LDA run on Ge2N2O in Cmc21 finished: hole mass (harmonic mean over directions) = 1.627 m_e
PBE+D3(BJ) run on BiSbSTe2, sheet, two layers, turned 180°, Te over Te finished: theoretical band gap = 0.64 eV
revPBE run on zinc-blende GaP in F-43m finished: theoretical band gap = 1.68 eV [measured: band gap = 2.35 eV (sphalerite, 298 K)]
PBE run on Hf3ZrSiCN2 in Pm, 1 + 1 superlattice (remark: doubtful: it includes the strain energy of another functional's geometry) finished: energy of formation = -1.00 eV per atom
MACE-MPA-0 (machine-learned potential) run on MoZr2HfC2N2 in Cm, 1 + 1 superlattice finished: elastic Debye temperature = 483.7 K
HSE06@PBE run on MgZnSi2S6 in P1, 2 + 2 superlattice finished: theoretical band gap = 3.62 eV
MACE-MPA-0 (machine-learned potential) run on CdZnAgAuMg2 in P3m1, 2 + 2 superlattice finished: shear modulus (Hill average) = 13.82 GPa, Young's modulus (Hill average) = 38.46 GPa, Poisson's ratio (Hill average) = 0.392, longitudinal speed of sound in a polycrystal = 3.150 km/s, transverse speed of sound in a polycrystal = 1.330 km/s, elastic Debye temperature = 168.3 K
PBE+D3(BJ) run on Sn3HfSe8 in Cm finished: density = 6.347 g/cm³, mean distance to the nearest neighbour = 2.706 Å, lattice constant a = 24.96 Å, lattice constant b = 3.798 Å, lattice constant c = 6.659 Å, β of the conventional cell = 104.8 °
PBE0@PBE run on CdMgSSe in P3m1 finished: theoretical band gap = 3.37 eV
PBEsol run on BiBa2 in I4/mmm finished: density of states within about 0.4 eV of the Fermi level = 0.725 states/eV per atom
optB86b-vdW run on BiSbSeTe2, ultrathin sheet, two layers, parallel, Te over Se (remark: doubtful) finished: ionization potential = 5.00 eV
vdW-DF run on ZnSiN2 in P3m1 finished: theoretical band gap = 1.01 eV
HSE06 run on cadmium fluoride, ultrathin sheet finished: theoretical band gap = 5.90 eV
PET-OMat-S (machine-learned potential) run on Ti2NbVCr2N6 in P3m1, 1 + 1 superlattice finished: elastic Debye temperature = 694.5 K
HSE06@PBE run on gallium telluride, ultrathin sheet, two layers, parallel, Te over Ga finished: theoretical band gap = 1.36 eV
MACE-MPA-0 (machine-learned potential) run on cubic lanthanum gallate finished: volume = 12.0 Å³ per atom [measured: LaGaO3 (Pnma): volume = 11.74 Å³/atom (diffraction)]
LDA run on In2NAs in P3m1 finished: density of states within about 0.4 eV of the Fermi level = 0.176 states/eV per atom
rev-vdW-DF2 run on ordered In0.5Ga0.5Se0.5Te0.5, ultrathin sheet, two layers, turned 180°, Se over Te (remark: doubtful: the differences between the cells may be largely numerical noise or rounding) finished: electron affinity = 4.75 eV
PET-OMat-S (machine-learned potential) run on NbZrCN in Pmm2, 2 + 2 superlattice finished: energy of formation = -1.09 eV per atom
PBEsol run on MgCdO2 in P-4m2 finished: hole mass (harmonic mean over directions) = 0.598 m_e, shear modulus (Hill average) = 28.63 GPa, Young's modulus (Hill average) = 79.17 GPa, elastic constant C11 = 166.5 GPa, elastic constant C12 = 64.36 GPa, elastic constant C13 = 103.9 GPa
r2SCAN run on ordered Cs0.5K0.5SnP in P3m1, 1 + 1 superlattice finished: density = 4.117 g/cm³, mean distance to the nearest neighbour = 2.883 Å, lattice constant a = 4.050 Å, lattice constant c = 13.38 Å, mean distance from K to its 3 nearest neighbours = 3.223 Å, mean distance from Cs to its 3 nearest neighbours = 3.473 Å
PBEsol run on HfZnO3 in R-3c finished: volume = 11.7 Å³ per atom
PBE+D3(BJ) run on Bi2Te3, sheet, two layers, turned 180°, Te over Bi (remark: doubtful) finished: electron affinity = 4.37 eV
LDA run on ordered Hf0.5Zr0.5SSe0.5Te0.5 in Cm, 1 + 1 superlattice (remark: doubtful: it includes the strain energy of another functional's geometry) finished: energy of formation = -1.38 eV per atom